Simulation summary

We ran r²SCAN+rVV10 on 2H-tungsten(IV) selenide (-4.5% biaxial strain in the (0001) plane) and found that its cell volume per atom is 19 A^3/atom. Measurements on unstrained WSe2 (P63/mmc) find a volume of 20.26 Å³/atom (diffraction).

We ran rev-vdW-DF2 on B₂NSb [P3m1] and found that its cell volume per atom is 12 A^3/atom.